Computed values

We ran r2SCAN meta-GGA on LaTaO4 [P-4m2] and found that its calculated lowest direct bandgap is 3.010 eV.

We ran GGA-PBEsol on CdGa₂O₄ [R3m, No. 160] (under +4.5% shear between [11̄00] and [0001]) and found that its calculated lowest direct bandgap is 1.498 eV. Experiment gives unstrained CdGa2O4 (Fd-3m) a band gap of 3.5 eV (powder, diffuse reflectance).

When Zr₃Si₃N₈ [P6̄, No. 174] (at the lattice parameters of Ge₃Si₃N₈) is calculated with GLLB-SC, the calculated lowest direct bandgap is 2.452 eV.

We ran optB86b-vdW on a sheet of In₃Se₂S (+0.5% in-plane biaxial strain) and found that its calculated lowest direct bandgap is 1.550 eV.

When TlCl [Fm-3m] is calculated with HSE06 hybrid DFT, the calculated lowest direct bandgap is 3.169 eV. Measurements on TlCl (Pm-3m) find a smallest direct gap of 3.42 eV.

When tetragonal BaSnF₄ is calculated with revPBE+D3(BJ), the calculated lowest direct bandgap is 3.647 eV.

When half-Heusler TaFeSb [F-43m] (+1% biaxial strain in the (001) plane, other dimensions held) is calculated with GW (G0W0@PBE), the calculated lowest direct bandgap is 1.010 eV.

We ran HSE06@PBE on ordered Ge₀.₂₅Sn₀.₂₅Si₀.₅O₂ [P3, No. 143] and found that its calculated lowest direct bandgap is 4.583 eV.

When BaPbTiSnO₆ [F4̄3m, No. 216] ([001] axis strained uniaxially by +2.4%) is calculated with HSEsol, the calculated lowest direct bandgap is 4.125 eV.

When Rb2ScAgCl6 [P4/mmm] is calculated with HSEsol, the calculated lowest direct bandgap is 3.682 eV.

We ran HSE06 hybrid DFT on In2AlAs3 [I-4m2] (on the lattice of In2AlP3) and found that its calculated lowest direct bandgap is 1.651 eV.

When ordered CdSe₀.₅Te₀.₅ [R3m, No. 160] (-3.6% biaxial strain in (0001), no Poisson relaxation) is calculated with GGA-PBEsol (remark: doubtful: the gap is so narrow that the bands may be crossed or inverted), the calculated lowest direct bandgap is 0.143 eV.

When wurtzite LiBr [P63mc] is calculated with DFT-LDA, the calculated lowest direct bandgap is 4.545 eV. In the lab, LiBr (NaCl structure, Fm-3m) shows a band gap of 7.95 eV.

We ran HSE06@PBE on InGaO₃ [R32, No. 155] ((0001) biaxial strain, ε = -0.75%) and found that its calculated lowest direct bandgap is 3.086 eV. In experiments on unstrained InGaO3 (β-Ga2O3 type, C2/m), the band gap is 3.3 eV (approximate).

When YSc2Ga3N6 [C2] is calculated with GGA-PBEsol, the calculated lowest direct bandgap is 1.717 eV.

We ran WC on NaYSi₂O₆ [P4/mmm, No. 123] (at 4 GPa) and found that its calculated lowest direct bandgap is 5.309 eV.

When ordered LiGa₀.₅Al₀.₅O₂ [C2/m, No. 12] (+2% biaxial strain in (001), no Poisson relaxation) is calculated with PBE+D3, the calculated lowest direct bandgap is 4.577 eV.

When LaYAl₂O₆ [R32, No. 155] ([0001] axis strained uniaxially by +1.2%) is calculated with LAK, the calculated lowest direct bandgap is 5.443 eV.

We ran r2SCAN0 on Y₃InN₄ [Pm3̄m, No. 221] and found that its calculated lowest direct bandgap is 1.496 eV.

When Mg2CdHgTe4 [Cm] (-1.5% biaxial strain in the (001) plane) is calculated with HSE06@PBE, the calculated lowest direct bandgap is 1.789 eV.

When Mg3ZnSn2O8 [R-3m] (+1.6% uniaxial strain along [0001]) is calculated with PBE0@PBE, the calculated lowest direct bandgap is 3.868 eV.

When cubic perovskite KMgF₃ ((110) biaxial strain, ε = +0.5%) is calculated with GW (G0W0@PBE), the calculated lowest direct bandgap is 11.32 eV.

We ran HSE06 hybrid DFT on Sr₂ScNbO₆ [P4/mmm, No. 123] and found that its calculated lowest direct bandgap is 2.132 eV.

When LiCl [P6₃mc, No. 186] (-2.4% biaxial strain in (0001), no Poisson relaxation) is calculated with HSE06@PBE, the calculated lowest direct bandgap is 7.541 eV. As measured, unstrained LiCl (Fm-3m) has a band gap of 9.4 eV.

We ran HSE06+D3(BJ)-ATM on InGaSe3 [R32] (on the lattice of InGaS3) and found that its calculated lowest direct bandgap is 1.276 eV.

When Cd₃Se₂S [Imm2, No. 44] is calculated with GGA-PBE, the calculated lowest direct bandgap is 0.615 eV.

We ran PW91 on a sheet of ordered WS₁.₅Se₀.₅ (uniaxial strain εxx = +0.5%, x ∥ shortest lattice vector) and found that its calculated lowest direct bandgap is 1.880 eV.

We ran revPBE on a sheet of PbCl₂ and found that its calculated lowest direct bandgap is 3.697 eV.

We ran HSE03 on GeSc₄Te₇ [P3̄m1, No. 164] and found that its calculated lowest direct bandgap is 1.684 eV.

We ran HSE06@PBE on FeSi-type OsSi [P213] and found that its calculated lowest direct bandgap is 0.996 eV. Experimentally, it has a band gap of 0.34 eV (direct).

We ran HSE06 hybrid DFT on Sc₂Ge₂Te₅ [P3̄m1, No. 164] (+1% biaxial strain in (112̄0), no Poisson relaxation) and found that its calculated lowest direct bandgap is 1.147 eV.

When AuCuHgI₄ [P222, No. 16] is calculated with optB88-vdW+U, the calculated lowest direct bandgap is 0.537 eV.